MnPtNi₂ (P4/mmm) by PBEsol+SOC (remark: doubtful) -> net spin moment 1.1 μB/atom
NbMo2Se2Te4 (P3m1) by r²SCAN+rVV10 -> volumetric mass density 6.986 g/cc, nearest-neighbor distance averaged over all atoms 2.681 angstrom, lattice constant a 3.513 angstrom, c 21.20 angstrom, average Nb-site bond length (6 nearest neighbors) 2.614 angstrom
Hf₃Zr₃PtSb₂ (P-62m) by LDA -> density of electronic states g(E) within roughly 0.2 eV on either side of the Fermi level 0.646 states/eV per atom
Mo₃Cu (Pm-3n) by HSE06 -> density of electronic states g(E) within roughly 0.2 eV on either side of the Fermi level 0.598 states/eV per atom
ordered CdS₀.₄Se₀.₄Te₀.₂ (P1), ordered Cm structure with 58% unlike-atom pairs by MACE-MPA-0 (machine-learned potential) -> ΔE relative to the C2/m configuration 1.308 meV per atom
C5FeO5 (C2/c), at 1.5 GPa by r²SCAN+rVV10 -> volume 13 Å^3/atom; vs experimental value: C5FeO5 (C2/c) at ambient pressure: volume = 16.01 Å³/atom (diffraction)
PdAuAl2 (P4/mmm) by PET-MAD-S 1.6 (machine-learned potential) -> θ_D from elastic constants 246.1 K
Ca₆Cd₂N (Fm-3m), +1% (111) biaxial strain, out-of-plane dimension fixed by r2SCAN -> density of electronic states g(E) within roughly 0.2 eV on either side of the Fermi level 0.714 states/eV per atom, E(ε) − E(0) 1.404 meV per atom, half-trace of the in-plane stress tensor (compression negative) 0.774 GPa